First-principles data

When SrAl₄O₇ (space group C2/c, No. 15) is calculated with PBEsol, the lattice parameter a is 13.09 Å, the b-axis length is 9.050 Å and the cell length c is 5.549 Å. Experimentally, it has a = 13.039, b = 9.011, c = 5.536 Å (crystal structure refinement, on the paper's own axes).
We ran PBE+D3(BJ) on a Cᵢ⁰ center in 15R-SiC (40-site supercell, μ_C at the C-rich limit) (remark: doubtful: it includes the strain energy of another functional's geometry) and found that its E_f is 6.45 eV.
When the (111) facet of fcc Ag (thickness t = 7.2 Å) is calculated with PBE, the E_surf is 0.77 J/m². As measured, Ag (Fm-3m) has a mean surface energy of 1.14 J/m².
We ran revPBE on a slab cut parallel to the (100) plane of MgAg₃ (~8 Å thick) and found that its calculated bandgap is 0.00 eV.
We ran PET-OMat-S (machine-learned potential) on Nb₃Cr₃Ga₂ (space group R32, No. 155) and found that its modulus of rigidity (Hill average) is 61.00 GPa, its E_Hill is 162.7 GPa, its highest phonon frequency at q = 0 for the cell used in the calculation is 242.5 cm^-1 and its Cr₃Ga–Nb₃Ga mixing energy (Pm3̄n endmembers as reference) is 53.62 meV per atom.
We ran HSE06@PBE on a v_O⁰ center (4-fold site) in La₂O₃ (space group C2/m, No. 12) (biaxially strained by -2.4% in the (101̄0) plane, cell of 30 atoms) and found that its calculated largest spacing between adjacent energy levels near the Fermi level is 4.154 eV and its calculated energy separation between the highest filled and lowest empty states is 0.918 eV. Experiment gives undoped La2O3 (P-3m1) a band gap of 5.4 eV.
When a slab cut parallel to the (110) plane of YPtCd (~8 Å thick) is calculated with PBEsol, the electron work function is 3.89 eV.
We ran r2SCAN on AlInGa₆N₈ (space group Cm, No. 8) and found that its volume is 11.8 Å³/atom.
We ran PBEsol on the (100) facet of ordered NbAs₀.₅P₀.₅ (space group Pmm2, No. 25) (thickness t = 15.2 Å) and found that its mean nearest-neighbor separation is 2.519 Å, its slab thickness between the outermost nuclei is 13.74 Å and its minimum atomic pair distance r_min is 2.372 Å.
When the (101̄0) facet of NiAs-type MgTe (thickness t = 11.0 Å) is calculated with AM05, the calculated bandgap is 1.42 eV. Experimentally, bulk MgTe (phase not stated) has a band gap of 3.49 eV.
We ran PBE on Ge2STe (space group Cm) and found that its volume is 24.8 Å³/atom.
When a Hg_Au center in Li₂AuCd (space group Fm3̄m, No. 225) (Hg doping level: 25%) is calculated with r2SCAN (remark: doubtful), the D(E) averaged from about 0.4 eV below to about 0.4 eV above EF is 0.319 states/eV per atom.
When ordered WSe₀.₅S₁.₅ (space group Cm, No. 8) is calculated with GFN1-xTB (tight binding), the volume is 17.3 Å³/atom.
When a 2D sheet of Nb₂SnPtS₈ is calculated with PBE, the electron work function is 5.55 eV.
We ran SevenNet-0 (machine-learned potential) on ordered CdSe₀.₇₅S₀.₂₅ (space group P4̄3m, No. 215) and found that its K0 is 46 GPa.
We ran r2SCAN+rVV10 on a Cuᵢ⁰ center in sphalerite (ZnS) (32-site supercell, μ_Zn at the Zn-rich limit) (remark: doubtful: it includes the strain energy of another functional's geometry) and found that its E_f is 3.09 eV.
When NiCu2Zn (space group P4/mmm) (under -1.6% of biaxial strain in the (001) plane) is calculated with PBEsol, the D(E) averaged from about 0.4 eV below to about 0.4 eV above EF is 0.296 states/eV per atom.
We ran r2SCAN on ZrTiN₂Cl₂ (space group P2/m, No. 10) (remark: doubtful: it includes the strain energy of another functional's geometry) and found that its formation enthalpy is -1.95 eV per atom.
When Ta₃Zr₂NbSn₂ (space group Pm, No. 6) is calculated with PBE, the formation enthalpy is -0.06 eV per atom.
We ran PBEsol on the (11-20) surface of CoAl2 (space group P-3m1) (5.5 Å film) and found that its D(E) averaged from about 0.2 eV below to about 0.2 eV above EF is 0.892 states/eV per atom, its spin polarisation near the Fermi level is -31.20 % and its maximum site-projected spin moment is 1.088 μ_B.
When the (100) facet of HfO₂ (space group P4₂/nmc, No. 137) (thickness t = 7.1 Å) is calculated with PBEsol, the conduction band minimum below the vacuum level is 2.03 eV. When HfO2 (phase not stated) is measured, the electron affinity is 2.5 eV.
We ran WC on the (11-20) surface of Pb2STe (space group R-3m) (8.7 Å film) and found that its conduction band minimum below the vacuum level is 3.62 eV.
When the (100) facet of BiCuSeO (space group P4/nmm, No. 129) (thickness t = 3.9 Å) is calculated with LDA, the mean nearest-neighbor separation is 2.196 Å, the slab thickness between the outermost nuclei is 2.071 Å and the minimum atomic pair distance r_min is 2.081 Å.
We ran PBEsol+D3(BJ) on the (110) facet of zinc-blende GaAs (thickness t = 4.0 Å) and found that its ionization potential (IP) is 5.23 eV. As measured, it has an ionisation energy of 5.47 eV ((110) face).